First-principles data

Crystal & Symmetry & lab value & Functional & Remark & Energy of formation [eV per atom] \\
\hline
SrCaHf$_2$O$_6$ & I$\bar{4}$2m, #121 & - & r2SCAN+rVV10 & doubtful: it includes the strain energy of another functional's geometry & -3.8 \\
Mg$_3$CoAl$_9$Si$_5$ & P$\bar{6}$2m, #189 & - & PBE & - & -0.1 \\
CdRuP$_2$ & R3m, #160 & - & rSCAN & doubtful: it includes the strain energy of another functional's geometry & 0.0 \\
GeSi2C3 & P3m1 & - & LDA & doubtful: it includes the strain energy of another functional's geometry & 0.5 \\
CuBiSe$_2$ & P3m1, #156 & CuBiSe2 (phase not stated): formation enthalpy = -105.9 kJ/mol (298 K, EMF) & vdW-DF-C09 & doubtful: it includes the strain energy of another functional's geometry & 0.0 \\
In4ISe2S & Cm & - & PET-MAD-S 1.6 (machine-learned potential) & - & -0.5 \\
GeZrO$_4$ & P$\bar{4}$m2, #115 & - & PBE & - & -2.3 \\
Cu4BN2Cl & P4/mmm & - & PET-OMAD-S (machine-learned potential) & - & 0.1 \\
K$_3$AgCr$_2$O$_8$ & P$\bar{3}$m1, #164 & - & r2SCAN & doubtful: it includes the strain energy of another functional's geometry & -1.9 \\
Pb$_3$ZnO$_4$ & P4/mmm, #123 & - & LDA & - & -1.1 \\
ZrSiC$_2$ & P3m1, #156 & - & rSCAN & doubtful: it includes the strain energy of another functional's geometry & -0.1 \\
zirconium dialuminide & Fd$\bar{3}$m, #227 & ZrAl2 (C14 Laves, MgZn2 type (hP12), P63/mmc): formation enthalpy = -168.9 kJ/mol (298 K, solution calorimetry in liquid Al) & PET-MAD-S 1.6 (machine-learned potential) & - & -0.6 \\
SnMo3S8 & Imm2 & - & PBE+D3(BJ) & - & -0.7 \\
Bi$_3$As & Cm, #8 & - & PET-OMat-S (machine-learned potential) & - & 0.0 \\
MoSiC$_2$ & P$\bar{4}$m2, #115 & - & vdW-DF-cx & - & 0.4 \\
HgZnS2 & P3m1 & - & r2SCAN & - & -0.5 \\